Simulation summary

We ran r²SCAN on Mo2IrGe2 [P4/mbm] and found that its electronic DOS in a window of about ±0.2 eV centered on the Fermi energy is 0.906 states/eV per atom. We ran WC on In3Ga2AlP6 [Pm] (under 6 GPa pressure) and found that its theoretical band-gap energy is 1.21 eV. We ran LDA on NbRhAuZn [I-4m2] (remark: doubtful: it includes the strain energy of another functional's geometry) and found that its heat of formation is -0.26 eV per atom. We ran PET-OMAD-S (machine-learned potential) on Hf2TiPd4Bi4 [Pm] and found that its compression modulus is 78 GPa. When Mo2CoB2 [Immm] is calculated with LDA (remark: doubtful: it includes the strain energy of another functional's geometry), the heat of formation is -0.57 eV per atom. We ran r²SCAN on PbO [Fm-3m] and found that its mean atomic volume is 17.8 Å^3/atom. As measured, PbO (P4/nmm) has a volume of 19.65 Å³/atom (30 K, diffraction). When InAg2SnBi [C2/m] is calculated with MACE-MPA-0 (machine-learned potential), the minimum optical phonon frequency ω_min at the Γ point (imaginary modes negative) is 18.58 1/cm. We ran GGA-PBEsol on Mn6S3SeTe2 [Cm] and found that its theoretical band-gap energy is 0.00 eV. When Ta3Nb7 [C2/m] (+1% biaxial strain in the (010) plane) is calculated with TASK, the electronic DOS in a window of about ±0.2 eV centered on the Fermi energy is 1.289 states/eV per atom. When Zr5In [Cmmm] is calculated with MACE-MPA-0 (machine-learned potential), the compression modulus is 92 GPa. When Cs2Ca2PAs [P4mm] is calculated with MACE-MPA-0 (machine-learned potential) (remark: without LO-TO splitting), the highest phonon wavenumber at q = 0 (without LO–TO splitting) is 220 1/cm. We ran optB88-vdW on NiPbBr6 [R-3] and found that its Voigt–Reuss–Hill shear modulus is 10.62 GPa, its VRH-averaged elastic modulus E is 28.59 GPa, its elastic stiffness c11 is 46.15 GPa, its elastic stiffness c12 is 22.40 GPa, its elastic stiffness c13 is 23.83 GPa and its elastic stiffness c33 is 46.70 GPa. When NaCu2LaAs2 [P-3m1] is calculated with PET-OMAD-S (machine-learned potential) (remark: without LO-TO splitting), the highest phonon wavenumber at q = 0 (without LO–TO splitting) is 211 1/cm. When POI3 [Pmn2_1] (uniaxial [001] strain of +1%) is calculated with DD-RSH-CAM (remark: doubtful: the differences between the cells may be largely numerical noise or rounding), the theoretical lowest direct band-gap energy E_dir is 4.529 eV. When C12H8N2O4 [P-1] (at 4 GPa) is calculated with HSEsol, the theoretical lowest direct band-gap energy E_dir is 3.380 eV. We ran r2SCAN+D3(BJ) on C2H4S2 [Pna2_1] (under 3 GPa pressure) and found that its theoretical band-gap energy is 1.90 eV.